## ScFe4Si2 (P42/mnm), neutral iron antisite on the silicon site, 28-site supercell, all Δμ = 0 relative to the elemental phases
HSE06 results
remark: doubtful: it includes the strain energy of another functional's geometry
E_form: 1.98 eV

## PtGe2 (platinum digermanide) (Fm-3m), (311) face, 9.0 Å thin film
TM results
D(E) averaged from about 0.2 eV below to about 0.2 eV above EF: 0.393 states/eV per atom

## Ti5NiSb3 (P63/mcm), Hf substituting for Ti (8-fold site), 1 in 20
HSE06 results
D(E) averaged from about 0.4 eV below to about 0.4 eV above EF: 0.457 states/eV per atom

## SrMg2InGe (I4mm), (100) face, 6.8 Å thin film
MVS results
computed Eg: 0.00 eV

## MgVGe (P4/nmm)
PBEsol results
bulk modulus K: 97 GPa

## YPd2Sb (P63/mmc), (11-20) face, 11.3 Å thin film
SevenNet-0 (machine-learned potential) results
surface energy γ: 0.88 J m-2

## LaZn4 (Cmcm)
MACE-MPA-0 (machine-learned potential) results
cell volume per atom: 20.0 Å³ per atom
experimental value: volume = 20.01 Å³/atom (296 K, diffraction)

## Mg2AgAuIn2Te6 (P1)
HSE06 results
cell volume per atom: 33.7 Å³ per atom

## Hf2TaC2N (P3m1), neutral N-on-C antisite (next to 3 Hf and 3 Ta), 54-atom cell
PBEsol results
D(E) averaged from about 0.4 eV below to about 0.4 eV above EF: 0.276 states/eV per atom

## IrAlO4 (Cmmm), (100) surface, 9.3 Å film
r²SCAN results
surface energy γ: 2.57 J m-2

## AuSn2Bi (R-3m), (11-20) face, 4.2 Å thin film
r²SCAN results
surface energy γ: 0.38 J m-2

## RbK2OCl (P4/mbm)
PBEsol results
elastic stiffness c33: 50.28 GPa
elastic stiffness c44: 10.61 GPa
Poisson's ratio from the Hill-averaged bulk and shear moduli: 0.260
vL (polycrystal): 3.740 km/s
polycrystalline transverse sound velocity: 2.131 km/s
Debye characteristic temperature from elastic data: 233.7 K